Simulation summary

[PET-OMat-S (machine-learned potential)] GaAlN2 (Cm), +2% biaxial strain in the (100) plane: volume = 11 Å³/atom
[PET-OMat-S (machine-learned potential)] zinc blende GaP: volume = 21 Å³/atom; vs measured: volume = 20.24 Å³/atom (diffraction)
[GGA-PBE] orthorhombic ordered GaAs0.2Sb0.8 (Imm2, no. 44): volume = 29 Å³/atom
[GGA-PBEsol] tetragonal HgInAlTe4 (I-4, no. 82), [110] axis strained uniaxially by +2.4%: volume = 33 Å³/atom
[GGA-PBEsol] monoclinic YInAlN3 (C2/m, no. 12): volume = 12 Å³/atom
[PET-OMAD-S+D3(BJ) (machine-learned potential)] trigonal ordered CdSe0.5Te0.5 (P3m1, no. 156): volume = 30 Å³/atom
[vdW-DF2] tetragonal ZnO (P4_2/mnm, no. 136): volume = 14 Å³/atom; vs measured: ZnO (P63mc): volume = 11.80 Å³/atom (diffraction)
[PET-OMat-S+D3(BJ) (machine-learned potential)] monoclinic BiSbSTe2 (Cm, no. 8), -0.8% (100) biaxial strain: volume = 30 Å³/atom
[GGA-PBE] tetragonal Ta3Ru5B2 (P4/mbm, no. 127) (remark: doubtful: the k-mesh, or the interpolation on it, may be too coarse): volume = 13 Å³/atom
[PBE+D3(BJ)] monoclinic ordered Hf0.5Zr0.5SeTe (Pm, no. 6), [010] axis strained uniaxially by -1%: volume = 26 Å³/atom
[GGA-PBE] monoclinic NaCrSe2 (C2/m, no. 12) (remark: not the ground state): volume = 21 Å³/atom; vs measured: NaCrSe2 (R-3m): volume = 20.50 Å³/atom (300 K, diffraction)
[MACE-MPA-0 (machine-learned potential)] LiRu2CuO6 (R32): volume = 10 Å³/atom
[GGA-PBEsol] YNbO4 (P-4m2), at 6 GPa: volume = 11 Å³/atom; vs measured: YNbO4 (C2/c) at ambient pressure: volume = 12.22 Å³/atom (diffraction)
[r²SCAN] MgIn2O4 (I4/mmm): volume = 11 Å³/atom
[GGA-PBEsol] V2W2CN3 (Pmm2), -1% biaxial strain in the (001) plane: volume = 9 Å³/atom
[GGA-PBEsol] cubic ZrHg3 (Pm-3m, no. 221): volume = 21 Å³/atom; vs measured: volume = 20.79 Å³/atom (diffraction)
[PET-OMAD-S (machine-learned potential)] rhombohedral Ti3VC2N2 (R-3m, no. 166), [0001] axis strained uniaxially by +1.6%: volume = 9 Å³/atom
[MACE-MPA-0 (machine-learned potential)] orthorhombic TlSbHf2O6 (Amm2, no. 38): volume = 15 Å³/atom
[PBE+D3(BJ)] monoclinic ordered W0.25Mo0.75Te2 (Pm, no. 6), [010] axis strained uniaxially by +1%: volume = 24 Å³/atom
[MACE-MPA-0 (machine-learned potential)] wurtzite BP (P63mc): volume = 12 Å³/atom; vs measured: BP (F-43m): volume = 11.68 Å³/atom (diffraction)
[PET-OMat-S (machine-learned potential)] hexagonal Rh2Co3Al5 (P-6m2, no. 187): volume = 14 Å³/atom
[GGA-PBEsol] trigonal Cs2TiF6 (P-3m1, no. 164): volume = 18 Å³/atom; vs measured: volume = 18.59 Å³/atom (295 K, diffraction)
[GGA-PBE] orthorhombic ordered Sn0.5Ge0.5Se2 (Cmmm, no. 65): volume = 27 Å³/atom
[MACE-MPA-0+D3(BJ) (machine-learned potential)] 1T-SnSe2 (P-3m1, no. 164), +1% (0001) biaxial strain: volume = 26 Å³/atom; vs measured: unstrained SnSe2 (P-3m1): volume = 25.74 Å³/atom (diffraction)
[PBE+U] tetragonal Eu2Au2Al (P4/mbm, no. 127): volume = 26 Å³/atom
[MACE-MPA-0 (machine-learned potential)] Ge5Si9 (R3m), -1.5% biaxial strain in the (0001) plane: volume = 21 Å³/atom
[PBE+U] orthorhombic HgCo5F12 (Cmmm, no. 65): volume = 13 Å³/atom
[MACE-MPA-0 (machine-learned potential)] tetragonal ScSn2BiO6 (P4/mmm, no. 123): volume = 15 Å³/atom
[GGA-PBE] 2H-Au, -0.8% (11-20) biaxial strain: volume = 18 Å³/atom; vs measured: unstrained Au (P63/mmc): volume = 17.77 Å³/atom (diffraction)
[r²SCAN] NbW2Si6 (C222), +3% uniaxial strain along [100]: volume = 14 Å³/atom
[MACE-MPA-0 (machine-learned potential)] orthorhombic PdCuSn8 (C222, no. 21), [100] axis strained uniaxially by +1.2%: volume = 25 Å³/atom
[DFT-LDA] Ti4CoNi3Si4 (Pm), -2% biaxial strain in the (001) plane: volume = 12 Å³/atom